orthorhombic ordered GaP0.25As0.75 (space group No. 25) / LDA / theoretical band gap: 0.57 eV; vs measured: GaP0.25As0.75 (alloy, F-43m): band gap 1.72 eV (film, photoluminescence)
VSnS4 (space group P3m1) / LDA / magnetic moment: 0.17 μB per atom
NaAgClBr (space group R3m) / PET-MAD-S 1.6 (machine-learned potential) / shear modulus (Hill average): 11.55 GPa / Young's modulus (Hill average): 31.17 GPa / elastic constant C11: 49.29 GPa / elastic constant C12: 26.14 GPa / elastic constant C13: 27.91 GPa / elastic constant C33: 47.88 GPa
trigonal tantalum niobium nitride TaNb2N3 (space group No. 164), at 2.5 GPa / r²SCAN / volume: 10.6 Å³ per atom
hexagonal manganese germanide Mn3Ge (space group No. 194), biaxially strained by +3.6% in the (10-10) plane / GGA-PBE / density of states within about 0.2 eV of the Fermi level: 0.809 states/eV per atom / spin polarisation near the Fermi level: 7.45 % / largest spin moment on one atom: 1.837 μB / energy relative to the unstrained cell: 21.05 meV/atom / mean in-plane stress, positive in tension: 8.780 GPa; vs measured: Mn3Ge (P63/mmc): ordered moment 2.2 μB (for Mn, give or take 0.1, at 10 K, by polarised neutron diffraction, on a single crystal)
fluorite-type CoSi2 (space group No. 225), biaxially strained by -1% in the (001) plane / LDA (remark: without LO-TO splitting) / highest zone-center phonon: 358 cm⁻¹
W2S3Se (space group P3m1) / rev-vdW-DF2 / formation energy: -0.59 eV per atom
beta-Ag2HgI4 / HSE06@PBE / theoretical band gap: 2.17 eV; vs measured: Ag2HgI4 (I-4): band gap 2.45 eV (nanostructure, diffuse reflectance)